{"compound": "α-lanthanum dicarbide", "system": "under 8 GPa", "method": "DFT (PBE)", "ρ_0λ within the basal plane [10⁻¹⁶ Ω m²]": 13.77, "(ρλ)_c [10⁻¹⁶ Ω m²]": 9.294}
{"compound": "ordered Ti0.5Zr0.5C", "space_group": "P4/mmm", "method": "revPBE", "K_0 [GPa]": 222}
{"compound": "Al2 N6 Sc3 Y1", "space_group": "Cm", "method": "r2SCAN meta-GGA", "average electron effective mass [m₀]": 0.67}
{"compound": "Co2FeAl", "space_group": "Cmmm", "method": "DFT-LDA", "D(E) averaged from about 0.4 eV below to about 0.4 eV above E_F [states/eV per atom]": 0.516, "spin polarisation of the electronic states near the Fermi level [%]": -9.71, "largest single-site spin moment (m_max) [μ_B]": 2.848, "experiment": "CoFe0.5Al0.5 (Pm-3m): ordered moment = 2.68 μB (film, 10 nm, for Fe, 300 K, XMCD sum rules)"}
{"compound": "Al1 O3 Sc1", "space_group": "Pm-3m", "method": "DFT (PBEsol)", "mean atomic volume [Å³/atom]": 9.4, "experiment": "Al1 O3 Sc1 (Pnma): volume = 9.30 Å³/atom (283 K, diffraction)"}
{"compound": "Ge2HfTiO6", "space_group": "I4mm", "method": "MACE-MPA-0 (machine-learned potential)", "lowest optical phonon frequency at Γ (imaginary shown as negative) [1/cm]": -155.0}
{"compound": "SnSiGe2", "space_group": "P3m1", "method": "r2SCAN meta-GGA", "D(E) averaged from about 0.2 eV below to about 0.2 eV above E_F [states/eV per atom]": 0.050}
{"compound": "La2ScAlO6", "space_group": "P4/mmm", "method": "HSEsol", "theoretical electronic band gap [eV]": 4.28}
{"compound": "As2 Pb1 Pt1", "space_group": "R3m", "system": "under 4 GPa", "method": "PET-OMat-S (machine-learned potential)", "mean atomic volume [Å³/atom]": 25.7}
{"compound": "ordered Zr0.5Hf0.5Si", "space_group": "Pmmm", "method": "PET-OMAD-S (machine-learned potential)", "remark": "without LO-TO splitting", "maximum zone-center phonon frequency (no LO-TO splitting) [1/cm]": 348}
{"compound": "Al1 As1 N1 Sb1", "space_group": "P3m1", "method": "DFT-LDA", "mean atomic volume [Å³/atom]": 19.8}
{"compound": "La1 Pb2", "space_group": "P6/mmm", "method": "r2SCAN meta-GGA", "mean atomic volume [Å³/atom]": 31.8}
{"compound": "Co1 Fe1 La2 O6", "space_group": "P-1", "method": "DFT (PBEsol)", "remark": "doubtful: the gap is so narrow that the bands may be crossed or inverted", "theoretical electronic band gap [eV]": 0.07}
{"compound": "AgF2 (silver(II) fluoride)", "system": "ultrathin sheet", "method": "r2SCAN meta-GGA", "D(E) averaged from about 0.4 eV below to about 0.4 eV above E_F [states/eV per atom]": 0.616}
{"compound": "ordered Si2.5Ge0.5Sb4", "space_group": "Cc", "method": "DFT (PBE)", "ΔE_f [eV/atom]": 0.28}
{"compound": "N1 Nb1 Ta1", "space_group": "Cm", "system": "(001) plane strained biaxially by +4.5%", "method": "DFT (PBEsol)", "D(E) averaged from about 0.2 eV below to about 0.2 eV above E_F [states/eV per atom]": 0.415, "strain energy [meV atom⁻¹]": 71.92, "average in-plane stress (σ_xx + σ_yy)/2 (tensile > 0) [GPa]": 19.02}
{"compound": "CaSrTi2O6", "space_group": "P4mm", "method": "SevenNet-0 (machine-learned potential)", "ΔE_f [eV/atom]": -3.16}
{"compound": "Ir1 Ru1 Si4", "space_group": "P4/mmm", "system": "(110) plane strained biaxially by +2%", "method": "DFT (PBE)", "ε_zz (z normal to the (110) plane) [%]": -3.187}
{"compound": "ordered MgSn0.5Si0.5O3", "space_group": "R3", "system": "uniaxial [0001] strain of +2.4%", "method": "DFT (PBE)", "mean atomic volume [Å³/atom]": 10.5}
{"compound": "ordered CdSe0.25Te0.75", "space_group": "P4/mmm", "method": "DFT (PBEsol)", "D(E) averaged from about 0.2 eV below to about 0.2 eV above E_F [states/eV per atom]": 0.373, "G_VRH [GPa]": 23.85, "polycrystalline Young's modulus (Hill) [GPa]": 63.03, "elastic stiffness constant C11 [GPa]": 89.97, "elastic stiffness constant C12 [GPa]": 53.19, "elastic stiffness constant C13 [GPa]": 35.92}
{"compound": "Ga2NAs", "space_group": "Cm", "system": "+1% biaxial strain in the (001) plane", "method": "DFT (PBEsol)", "D(E) averaged from about 0.4 eV below to about 0.4 eV above E_F [states/eV per atom]": 0.081, "strain energy [meV atom⁻¹]": 1.640, "average in-plane stress (σ_xx + σ_yy)/2 (tensile > 0) [GPa]": 1.606}
{"compound": "Al1 Na2 O4 V1", "space_group": "C2/m", "system": "in the ferromagnetic phase", "method": "DFT (PBE)", "lattice constant a [angstrom]": 10.89, "unit-cell parameter b [angstrom]": 2.915, "c [angstrom]": 5.217, "mass density [g/cc]": 3.816, "mean nearest-neighbour distance [angstrom]": 2.072, "conventional unit-cell parameter β [degrees]": 99.27}
{"compound": "VSnS4", "space_group": "P-3m1", "system": "+1% uniaxial strain along [1-100]", "method": "PBE+D3(BJ)", "mean atomic volume [Å³/atom]": 19.7}
{"compound": "simple cubic silicon", "system": "(111) plane strained biaxially by +1%", "method": "PET-OMAD-S (machine-learned potential)", "strain energy [meV atom⁻¹]": 0.801, "average in-plane stress (σ_xx + σ_yy)/2 (tensile > 0) [GPa]": 0.876}